Calculations on Ge3C (#187) with DFT-PBE (remark: without LO-TO splitting) yield a highest zone-center phonon of 759 cm-1. Calculations on SiMoO5 (Amm2) with PET-OMAD-S (machine-learned potential) (remark: without LO-TO splitting) yield a highest zone-center phonon of 863 cm-1. With DFT-r2SCAN, we obtain for ZrHfC2 (R-3m) (remark: without LO-TO splitting) a highest zone-center phonon of 688 cm-1. Experimentally, Te (trigonal, P3121) at ambient pressure has a highest zone-centre phonon of 140 cm⁻¹ (300 K, Raman scattering). Calculations on trigonal Te (pressure: 1.5 GPa) with PBE+D4 (remark: without LO-TO splitting) yield a highest zone-center phonon of 128 cm-1. Measurements on NaNO3 (R-3c) find a highest zone-centre phonon of 1384 cm⁻¹ (powder, film, micro-Raman). With MACE-MPA-0 (machine-learned potential), we obtain for nitratine (NaNO3) (remark: without LO-TO splitting) a highest zone-center phonon of 1352 cm-1. Calculations on Ba2HfVO6 (P4/mmm) with SevenNet-l3i5 (machine-learned potential) (remark: without LO-TO splitting) yield a highest zone-center phonon of 673 cm-1. With PBE+D3, we obtain for a sheet of GaTe (remark: without LO-TO splitting) a highest zone-center phonon of 284 cm-1. With SevenNet-l3i5 (machine-learned potential), we obtain for AgCdO2 (#166) (remark: without LO-TO splitting) a highest zone-center phonon of 366 cm-1. With PET-MAD-S 1.6 (machine-learned potential), we obtain for ZnSiN2 (#156) (remark: without LO-TO splitting) a highest zone-center phonon of 1020 cm-1. Calculations on a sheet of SnS2 (+0.75% biaxial strain in its plane) with DFT (LDA) (remark: without LO-TO splitting) yield a highest zone-center phonon of 356 cm-1. With DFT-PBE, we obtain for In4AlN2Sb3 (#160) (remark: without LO-TO splitting) a highest zone-center phonon of 479 cm-1. Calculations on Mg4GeSiO8 (#156) with MACE-MPA-0 (machine-learned potential) (remark: without LO-TO splitting) yield a highest zone-center phonon of 894 cm-1. With DFT-PBEsol, we obtain for CdHgSSe (R3m) (+0.8% uniaxial strain along [0001]) (remark: without LO-TO splitting) a highest zone-center phonon of 254 cm-1. With SevenNet-0 (machine-learned potential), we obtain for TiRu2IrO8 (Pmmm) (remark: without LO-TO splitting) a highest zone-center phonon of 711 cm-1. With PET-OMat-S (machine-learned potential), we obtain for SnGe4S5 (#160) (remark: without LO-TO splitting) a highest zone-center phonon of 281 cm-1. Calculations on NaCuSe (#129) (+1% [110] uniaxial strain) with DFT (LDA) (remark: without LO-TO splitting) yield a highest zone-center phonon of 207 cm-1.